First-principles data

1. trigonal Ba2In2B3N3 (P321, No. 150): r2SCAN cell volume per atom 20.1 Å3/atom
2. orthorhombic Ra2Nb2O7 (Cmc21, No. 36): r2SCAN+rVV10 formation enthalpy -3.16 eV per atom
3. monoclinic ordered W0.5Mo0.5O3 (P21/m, No. 11), (001) surface plane: HSE06, as a correction to r2SCAN+rVV10 HSE06 ionization potential 9.65 eV, EA (HSE06, most stable surface) 6.76 eV
4. monoclinic Zn(N3)2 (C2, No. 5): HSE06 net magnetic moment μ 0.00 Bohr magnetons per atom
5. cubic LiYAu4 (F-43m, No. 216): LDA formation enthalpy -0.55 eV per atom
6. orthorhombic YSc4O6 (Cmcm, No. 63), (130) surface plane: r2SCAN γ_surf 1.23 J/m^2
7. rock-salt BaS (Fm-3m): r2SCAN+rVV10 cell volume per atom 32.7 Å3/atom; vs experimental value: volume 32.58 Å³/atom (diffraction)
8. Nd2NiGeO6 (P21/c): r2SCAN cell volume per atom 11.5 Å3/atom
9. monoclinic MnO(SO4) (C2/c, No. 15), (110) surface plane: r2SCAN+U+rVV10 (remark: edges about 0.9 eV higher on a face of like energy) IE (semilocal DFT) 8.72 eV, depth of the conduction band minimum below the vacuum level in semilocal DFT 7.68 eV
10. orthorhombic Ir8Pd3Hg3ZnGa3Al6 (Pmm2, No. 25): r2SCAN net magnetic moment μ 0.00 Bohr magnetons per atom
11. orthorhombic Co2Ni2N (Pmma, No. 51): a learned potential, on slabs that it relaxed and DFT didn't area-weighted surface energy of the Wulff shape (MLIP-relaxed slabs, no DFT relaxation) 1.61 J/m^2, surface area share of the dominant form in the equilibrium morphology (slabs relaxed by ML potential, not DFT) 45 %, flatness of the equilibrium crystal shape from slabs relaxed with a machine-learning potential rather than DFT 1.89, elongation of the Wulff construction from slabs optimized with a machine learning interatomic potential but not with DFT 1.12, equilibrium morphology sphericity (slabs optimised by ML potential, not by DFT) 0.85
12. orthorhombic Mg2SnO4 (Pnma, No. 62): HSE06 cell volume per atom 11.7 Å3/atom
13. monoclinic Li2Mg3BeIn2Te8 (C2, No. 5): r2SCAN+rVV10 incompressibility 35 GPa
14. orthorhombic Gd2O2(CO3) (Pnma, No. 62): r2SCAN incompressibility 135 GPa
15. Rb3Ba10Cu2Nb15O50 (P2/m), (001) surface: the study of adsorption in HSE06+D4 (starting from r2SCAN's structures) H2O adsorption energy (HSE06+D4) -0.69 eV
16. orthorhombic MgCd2ZnO4 (Imma, No. 74), (110) surface plane: r2SCAN γ_surf 0.79 J/m^2
17. InGa2O3N (Cc): HSE06 calculated minimum direct band gap 2.46 eV, density 6.31 g/cm³
18. triclinic Ni3CrMoO8(SO4) (P-1, No. 2): r2SCAN+D4 formation enthalpy -1.66 eV per atom
19. cubic SrPd3S4 (Pm-3n, No. 223): r2SCAN formation enthalpy -0.92 eV per atom
20. monoclinic SrLaMgSbO6 (P21, No. 4), (012) surface plane: r2SCAN γ_surf 1.55 J/m^2
21. orthorhombic Cs2RbLuH6 (Amm2, No. 38): HSE06 calculated minimum direct band gap 3.51 eV, bandgap calculated with spin–orbit coupling (SOC) 3.20 eV
22. monoclinic SnRuTe (P21/c, No. 14): r2SCAN+rVV10 density 8.89 g/cm³, E_hull (compound itself excluded from the hull) 23 meV/atom, atomization energy per atom 4.50 eV per atom
23. rhombohedral Ba3Au2 (R-3, No. 148): r2SCAN density 7.02 g/cm³, atomization energy per atom 3.25 eV per atom
24. Zr4MoGe3 (I4/mcm): LDA modulus of rigidity 78 GPa, elastic modulus 202 GPa